First-principles data

crystal	symmetry	functional	remark	result	observed
SmZn5	F-43m	PBE	-	cell volume per atom 18 Å^3/atom	SmZn5 (P6/mmm): volume = 17.68 Å³/atom (diffraction)
LiMn2C2	I4/mmm	r²SCAN	the magnetic order is undecided	total magnetic moment per atom 0.6 μB/atom	-